Calculated properties

Calculations on ZnSbAsO in No. 129 (12 GPa) with DFT (PBEsol) yield a DOS near E_F (about ±0.2 eV) of 0.078 states/eV per atom. With rev-vdW-DF2, we obtain for RuBi2 in No. 58 (remark: without LO-TO splitting) an ω_max(Γ) of 196 1/cm. Calculations on an ultrathin sheet of ordered HfS1.5Se0.5 (uniaxial ΔL/L_0 = +1.5% along the in-plane direction orthogonal to a shortest lattice vector) with HSE06@PBE yield a calculated band gap of 1.83 eV. Calculations on AgMg2GaS4 in No. 31 with SevenNet-l3i5 (machine-learned potential) yield a G_Hill of 18.71 GPa, an E_Hill of 50.49 GPa, a Poisson's ratio (Voigt–Reuss–Hill average) of 0.349, a longitudinal wave velocity of the polycrystalline aggregate of 4.986 km/s, a shear sound speed (polycrystalline) of 2.399 km/s and a Θ_D (elastic) of 283.9 K. With HSE06@PBE, we obtain for TeI in No. 41 a calculated minimum direct band gap of 1.730 eV. Measurements on TeI (α, P-1) find a band gap of 1.3 eV (single crystal, electrical conductivity vs temperature). With rev-vdW-DF2, we obtain for NbTa2ReTe8 in No. 156 a volume of 26.5 Å³/atom. With DFT (PBE), we obtain for Zn2SnHfO6 in No. 146 (remark: doubtful) a harmonic average of the effective mass of holes over crystal directions of 4.828 m0. Calculations on GeTiO4 in P63 with SCAN (remark: doubtful) yield a harmonic average of the effective mass of holes over crystal directions of 2.946 m0. Calculations on B3 ZnO ((111) biaxial strain, ε = -1.5%) with DFT (PBEsol) yield a wavenumber of the lowest-lying optical phonon at the Brillouin zone centre (negative if imaginary) of 395.5 1/cm. Calculations on TiNiGeSi in No. 6 (+3% [100] uniaxial strain) with DFT (PBE) yield a calculated band gap of 0.00 eV. With DFT (PBEsol), we obtain for beta-tin Si in I41/amd a bulk modulus of 116 GPa. Measurements on Si (diamond, Fd-3m) find a bulk modulus of 99 GPa. Calculations on trigonal Se with DFT (PBE) (remark: without LO-TO splitting) yield an ω_max(Γ) of 226 1/cm. As measured, Se (P3121) has a highest zone-centre phonon of 237 cm⁻¹ (Raman-active A1 mode). Calculations on In6AlN7 in No. 119 with revPBE+D3(BJ) (remark: doubtful: the gap is so narrow that the bands may be crossed or inverted) yield a calculated band gap of 0.09 eV. With SevenNet-0 (machine-learned potential), we obtain for K4HBr3 in No. 123 an E_f of -1.41 eV atom⁻¹. With GLLB-SC, we obtain for BaPbPI in No. 25 a calculated band gap of 0.93 eV. Calculations on GaIn2AsSb2 in No. 156 with PET-OMat-S (machine-learned potential) yield a bulk modulus of 41 GPa. Calculations on ordered W0.75Mo0.25O3 in No. 123 ((110) biaxial strain, ε = -2%) with DFT-LDA yield a lattice parameter a of 7.558 Å, a cell parameter along the c axis of 3.710 Å, a crystallographic density D_x of 6.582 g/cm^3, a mean distance to the closest neighbouring atom of 1.871 Å, a distance from oxygen to the closest atom in its first coordination shell of 1.855 Å and a longest O bond length in the first coordination shell of 1.896 Å. With EAM (force field), we obtain for Ta2TiCo9 in P-3m1 (+2.4% uniaxial strain along [0001]) a volume of 12.6 Å³/atom. With DFT (PBE), we obtain for GaAl2N3 in Cmc21 (on the lattice of InAl2N3) an ε(0) of 10.9. Calculations on Bi3AsS3 in No. 160 with rSCAN yield a calculated band gap of 1.26 eV. With DFT (PBEsol), we obtain for Ba2F2ClI in No. 99 (-1% [110] uniaxial strain) an E_strain of 0.403 meV per atom and a tension-positive uniaxial stress of -0.468 GPa. Calculations on WTe2 in Pa-3 with r²SCAN+rVV10+SOC yield a DOS near E_F (about ±0.4 eV) of 1.127 states/eV per atom, a G_Hill of 51.76 GPa, an E_Hill of 134.1 GPa, an energy per atom referenced to the Pmn21 structure of 498.7 meV per atom, a Poisson's ratio (Voigt–Reuss–Hill average) of 0.296 and a longitudinal wave velocity of the polycrystalline aggregate of 4.243 km/s. Experiment gives WTe2 (Pmn21) a Young's modulus of 149.1 GPa (monolayer). Calculations on In2GaAlS6 in No. 187 (1.5 GPa) with DFT (r2SCAN) yield a lattice parameter a of 3.931 Å, a cell parameter along the c axis of 15.35 Å, a crystallographic density D_x of 4.191 g/cm^3, a mean distance to the closest neighbouring atom of 2.427 Å, a distance from aluminum to the closest atom in its first coordination shell of 2.270 Å and a longest Al bond length in the first coordination shell of 2.444 Å. With MACE-MPA-0 (machine-learned potential), we obtain for MgCdGaAl3O8 in No. 160 a volume of 10.6 Å³/atom.